{"compound": "Bi1 Cl4 La3 O4", "space_group": "P4mm", "method": "r²SCAN+D3", "ρ [g/cm3]": 6.00, "energy above the convex hull of competing phases [meV per atom]": -5}
{"compound": "Li4Al3H12(BH4)", "space_group": "I-4", "method": "DFT-r2SCAN", "ρ [g/cm3]": 0.73, "energy above the convex hull of competing phases [meV per atom]": 44, "atomization energy per atom [eV per atom]": 2.75}
{"compound": "HgMnWBr7", "space_group": "C2", "method": "r²SCAN+U+rVV10", "calculated band-gap energy [eV]": 2.25}
{"compound": "B2 Mg3 Ni7", "space_group": "R-3m", "method": "DFT-r2SCAN", "formation enthalpy [eV per atom]": -0.30}
{"compound": "Cs2 Se3 Sn1", "space_group": "C2/m", "method": "DFT-r2SCAN", "formation enthalpy [eV per atom]": -1.11}
{"compound": "Sr5In3", "space_group": "I4/mcm", "method": "DFT-r2SCAN", "formation enthalpy [eV per atom]": -0.45}
{"compound": "alpha-NaAlO₂", "space_group": "R-3m", "method": "r²SCAN+rVV10", "volume per atom [Å^3/atom]": 9.3}
{"compound": "Ni17 Y2", "space_group": "R-3m", "method": "r²SCAN, from the Fermi surface", "⟨ω_p⟩ [eV]": 3.14}
{"compound": "F7 Mg1 Rh1", "space_group": "Imma", "method": "DFT-r2SCAN", "ρ [g/cm3]": 3.33, "energy above the convex hull of competing phases [meV per atom]": 9, "atomization energy per atom [eV per atom]": 3.78}
{"compound": "Mn1 Se4 Tl2", "space_group": "I-42d", "system": "transition: Néel", "method": "r²SCAN fit to orders, Monte Carlo", "Néel point from a spin-model fit to magnetic orders [K]": 72}
{"compound": "B2 Cr1 Mn1 O5", "space_group": "P-1", "method": "r²SCAN+U+rVV10", "max. atomic moment [μB]": 4.13, "spontaneous magnetization [T]": 0.00, "magnetic energy difference ΔE = E_other − E_FM (lowest-energy other order) [meV per magnetic atom]": -24}
{"compound": "RuOF2", "space_group": "Cmc21", "method": "r²SCAN+rVV10", "magnetization M [μ_B/atom]": 0.00}
{"compound": "Mn1 Te1", "space_group": "Cm", "method": "DFT-r2SCAN", "volume per atom [Å^3/atom]": 28.2, "measured": "Mn1 Te1 (P63/mmc): volume 25.70 Å³/atom (300 K, diffraction)"}
{"compound": "Al3 La1 Pd2", "space_group": "C2/m", "method": "DFT-r2SCAN", "volume per atom [Å^3/atom]": 19.1, "measured": "Al3 La1 Pd2 (P6/mmm): volume 18.51 Å³/atom (diffraction)"}
{"compound": "β-Cr₂P₂O₇", "system": "compare: mixture", "method": "RPBE", "electronic band gap from the Hammer–Hansen–Nørskov (RPBE) functional [eV]": 1.63}
{"compound": "Al2 P1 S6 Tl1", "space_group": "I4/mcm", "method": "r²SCAN+rVV10", "magnetization M [μ_B/atom]": 0.00}
{"compound": "Fe1 Sb6 Th2 Y1", "space_group": "C2", "method": "DFT-r2SCAN", "formation enthalpy [eV per atom]": -0.78}
{"compound": "Cl1 Cr1 Li2 S2", "space_group": "R-3m", "method": "DFT-r2SCAN", "magnetization M [μ_B/atom]": 0.50}
{"compound": "Mg3 Ni1 S4", "space_group": "Pm-3m", "system": "transition: Néel", "method": "r²SCAN+rVV10 fit to orders, Monte Carlo", "Néel point from a spin-model fit to magnetic orders [K]": 659}
{"compound": "Ba1 O7 U2", "space_group": "I4/mmm", "method": "DFT-r2SCAN", "volume per atom [Å^3/atom]": 14.8}
{"compound": "SbO2F", "space_group": "C2/m", "method": "DFT-HSE06", "calculated E_g^dir [eV]": 2.97}
{"compound": "Li1 Mg1 Mn1 Te3", "space_group": "Cm", "method": "DFT-r2SCAN", "volume per atom [Å^3/atom]": 31.7}
{"compound": "SrMgTiO4", "space_group": "C2/m", "method": "DFT-r2SCAN", "formation enthalpy [eV per atom]": -3.25}
{"compound": "MgCu2Si2", "space_group": "I4/mmm", "system": "(112) surface", "method": "DFT-r2SCAN", "electron work function [eV]": 4.66}